Crystal  Symmetry  System  Method  Computed band gap Eg [eV]  measured
C3H5N5  P21/c  at 4 GPa  mTASK  4.4  -
Ag2CuLi3  Amm2  (001)-plane biaxial strain: -3%  PBEsol  0.0  -
AuMgP  P63/mmc  at 12 GPa  HSE06  0.0  -
CoNi2Li  P4/mmm  on the lattice of CoNi2Zn  PBEsol  0.0  -
Ge4Ni7Pt  P-3m1  -  HSE06  0.0  -
W2SSe2Te  P3m1  +1.6% biaxial strain in the (0001) plane  HSE06+D3  0.8  -
AgCdCr4Se8  F-43m  -  HSE06  0.0  -
AlGa3Te6  R-3  -  HSE06  0.0  -
BaIn2O4  P21/m  (100)-plane biaxial strain: +1.6%  r2SCAN  2.7  unstrained BaIn2O4 (monoclinic, P21/c): band gap 2.8 eV (powder, diffuse reflectance)
GdLaO3  P2/c  -  HISS  6.0  -
Cd3Hg2MgTe6  C2  -  r2SCAN0  2.0  -
h-BN  P63/mmc  -  rSCAN  4.1  band gap 5.96 eV (hexagonal, quasi-direct)
Pt4Rh3  Immm  +2.4% [001] uniaxial strain  TM  0.0  -
La2LiO6Ru  C2/m  -3.6% biaxial strain in (001), no Poisson relaxation  r2SCAN  0.8  -
S  P21/c  -  HSE06+D3  3.5  S (Fddd): band gap 2.5 eV
La2O6PtZn  P21/c  -  GW (G0W0 from PBE)  3.1  -
Al4CuNiRu2  P4mm  -  TM  0.0  -
Hg2STe  P1  uniaxial strain ∥ [100]: +3.6%, transverse dimensions constant  GW (G0W0 from r2SCAN)  1.5  -
C2I4O2Pt2  C2/c  +1.6% biaxial strain in the (010) plane  rev-vdW-DF2  1.5  -
C6H4N2Se  P21/c  at 6 GPa  GW (G0W0 from r2SCAN)  4.7  -
Ba3In2O6  I4/mmm  +1.5% [100] uniaxial strain  r2SCAN  1.4  unstrained Ba3In2O6 (tetragonal, I4/mmm): band gap 2.8 eV (powder)
C26H10N4Se4  P-1  at the lattice parameters of C26H10N4S4  vdW-DF2  0.2  -
Zr8Co2N  C2/m  -2.4% uniaxial strain along [010]  r2SCAN  0.0  -
HfNiGe  Pnma  -  PBEsol+DMFT  0.0  -